Compound & Space group & Case & Functional & Result & experiment \\
\hline
monoclinic PoSe$_3$ & P2$_1$/m & - & optB86b-vdW & density 6.52 g/cm³; energy above competing phases 124 meV/atom; states at Fermi level 0.02 per eV per atom & - \\
orthorhombic K$_6$NaMg$_7$H$_8$F$_{13}$ & Pmm2 & carriers: holes & HSE06 with spin-orbit coupling where it matters, at 300 K & density-of-states mass of the holes in HSE06 1.13 mₑ & - \\
rhombohedral CuScO$_2$ & - & - & r²SCAN, harmonic & lowest optical phonon at Γ (negative if imaginary) by r2SCAN 138 cm⁻¹; highest phonon at Γ without the LO shift by r2SCAN 700 cm⁻¹; lowest phonon among the waves that double the cell (negative if imaginary) by r2SCAN 44 cm⁻¹; most imaginary phonon (negative, or 0 if there is none) by r2SCAN 0 cm⁻¹; top of the phonon spectrum by r2SCAN 747 cm⁻¹; mean phonon frequency by r2SCAN 335 cm⁻¹ & - \\
Ba3Pd2S & Cmmm & spin-orbit: if heavy & linear response in r²SCAN & electron-phonon coupling λ in r2SCAN, with any correction for spin-orbit coupling 0.15 & - \\
tetragonal Cs$_4$MgBi$_2$ & I4/mcm & - & r2SCAN & largest atomic moment 0.07 μB; magnetisation 0.02 T; size of the spin polarisation at Fermi level 46 % & - \\
cubic RbKBi$_2$O$_6$(211) slab & Fm$\bar{3}$m & - & r2SCAN & work function 6.78 eV & - \\
tetragonal MnPd$_3$ & I4/mmm & - & r2SCAN & net magnetic moment 0.00 μB/atom & - \\
tetragonal MgTaNb$_2$O$_3$ & P4/mmm & - & r2SCAN & shear modulus 75 GPa; Young's modulus 202 GPa & - \\
hexagonal Ti$_2$BS & P6$_3$/mmc & - & r2SCAN & formation energy -1.22 eV/atom & - \\
columbite-type NiV$_2$O$_6$ & Pbcn & - & r²SCAN+U & volume 9.8 Å³/atom & NiV2O6 (P-1): volume = 10.88 Å³/atom (diffraction) \\
rhombohedral HfTiN$_2$ & R$\bar{3}$m & - & r2SCAN & density 9.96 g/cm³; energy above competing phases 40 meV/atom; cohesive energy 7.07 eV/atom; states at Fermi level 0.39 per eV per atom & - \\
orthorhombic LaPtSb$_3$ & Pbcm & - & r2SCAN & volume 26.5 Å³/atom & - \\
trigonal Tl$_2$SrSb$_4$Si$_4$O$_{20}$ & P$\bar{3}$1m & - & r²SCAN+rVV10 & calculated band gap 3.27 eV & - \\
cubic HfN$_2$ & Pa$\bar{3}$ & - & r2SCAN & volume 11.1 Å³/atom & - \\
cubic LiTe$_3$(110) slab & Im$\bar{3}$m & - & r²SCAN+rVV10 & work function 4.99 eV & - \\
hexagonal ScVC$_2$ & P$\bar{6}$m2 & - & phonons alone in r²SCAN, at 300 K & mean free path of electrons at 300 K in r2SCAN, with any correction for spin-orbit coupling 9.8 nm; phonon-limited resistivity at 300 K 13.78 μΩ cm & - \\
orthorhombic CuNb$_2$HS$_4$ & Pmma & - & r²SCAN with independent particles and HSE06's gap, at long wavelengths & long-wave birefringence by independent particles 0.372; long-wave refractive index by independent particles 3.54 & - \\
cubic Hg$_2$Ni$_3$WO$_8$ & P4$_3$32 & - & r²SCAN+U & volume 12.3 Å³/atom & - \\
tetragonal BaPd$_5$Sb$_4$(100) slab & P4/n & - & r2SCAN & surface energy 0.59 J/m2 & - \\
Al2WCN2 & R3m & - & r2SCAN & calculated band gap 0.00 eV & - \\
rhombohedral In$_3$SnO$_6$(0001) slab & R$\bar{3}$ & - & r2SCAN & surface energy 0.03 J/m2 & - \\
rhombohedral CaSn$_2$N$_2$ & R$\bar{3}$m & temperature: 600, bands: hse06, carriers: holes, doping: 19 & AMSET without the carriers' screening of phonons (r²SCAN's bands fitted to HSE06's, with spin-orbit coupling) & rate at which polar phonons scatter holes in the pure crystal at 600 K 206.2 per ps; Seebeck coefficient with 10¹⁹ holes per cm³ at 600 K by AMSET 584 μV/K & - \\
orthorhombic (BF$_3$)(PF$_3$) & P2$_1$2$_1$2$_1$ & (111)-oriented surface & r²SCAN+rVV10 & surface energy 0.10 J/m2 & - \\
Si2(CN2)N2 & Aea2 & - & r2SCAN & calculated band gap 4.93 eV & - \\